formula	space group	experimental value	functional	remark	formation energy per atom [eV per atom]
TiMo3S4Se4	P3m1	-	rVV10	-	-0.9
CaRh2O6	P-31m	-	r2SCAN	-	-1.4
Al₂SnI₆	R3	-	SCAN+rVV10	-	-0.8
HfAuAg₄	F4̄3m	-	SCAN	doubtful: it includes the strain energy of another functional's geometry	0.1
CN₂OS₂	P2₁2₁2₁	-	rev-vdW-DF2	-	0.1
LiAlZr₂O₆	Pmm2	-	vdW-DF-cx	doubtful: it includes the strain energy of another functional's geometry	-3.0
Sr₂TeSe₂	I4/mmm	-	PBEsol	-	-1.5
ordered Mg₀.₁Hg₀.₁Zn₀.₈Se₀.₆Te₀.₄	C2	-	HSE06	-	-0.7
Li₂CdSiSe₄	I4̄2m	-	PBEsol	-	-0.8
Pb₂SnHgTe₄	R3̄m	-	OFR2	doubtful: it includes the strain energy of another functional's geometry	-0.3
ordered MoPtS₂.₅Te₁.₅	P3m1	-	r2SCAN	doubtful: it includes the strain energy of another functional's geometry	-0.2
TaFePd4	Cmmm	-	MACE-MPA-0 (machine-learned potential)	-	-0.3
GeTe₂	P6₃mc	-	r2SCAN+rVV10	-	0.1
CrCo₇	P6̄m2	-	TM	doubtful: it includes the strain energy of another functional's geometry	0.0
ordered Sc₀.₇₅Al₀.₂₅N	P2₁/m	-	LDA	doubtful: it includes the strain energy of another functional's geometry	-2.1
Zn2Pt3	R-3m	-	RPA@r2SCAN	-	-0.2
SnPt₂S₂Se₄	P3m1	-	HSE06+D3(BJ)	doubtful: it includes the strain energy of another functional's geometry	-0.5
FePSe	Immm	-	MS0	doubtful: it includes the strain energy of another functional's geometry	0.1
MoPtTe₄	P6̄m2	-	LDA	doubtful: it includes the strain energy of another functional's geometry	-0.1
WCo2Ni	I-4m2	-	PBEsol	-	-0.1
HfTiFe₃P₂	R3m	-	MACE-MPA-0 (machine-learned potential)	-	-0.6
VMo₅Sn₂	P4̄m2	-	PBEsol	-	0.0
C₇H₄BrNSe	P2₁	-	SevenNet-0+D3(BJ) (machine-learned potential)	-	0.1
Cd6SSe4Te	P3m1	-	HSE06	doubtful: it includes the strain energy of another functional's geometry	-0.5
TiNi2Pt	P4/mmm	-	RPA@r2SCAN	doubtful: it includes the strain energy of another functional's geometry	-0.6
Cu3AsS4	Pc	Cu3AsS4 (Pmn21): formation enthalpy -172.2 kJ/mol, or -0.2231 eV/atom (powder, 298 K, EMF)	PET-OMAD-S (machine-learned potential)	-	-0.2
Ba₄RhAg₃	R3̄m	-	r2SCAN	-	-0.2
Ca₂LuSbO₆	C2/m	-	PBEsol+D3	-	-2.8
Gd₃ZrO	P4̄m2	-	r2SCAN	-	-1.1
InNbCl₅	Imma	-	PBEsol	-	-1.1
K₃MnCl₅	I4/mcm	-	PET-OMat-S (machine-learned potential)	-	-1.8
Cd2HgZnS4	R3m	-	PBEsol	-	-0.5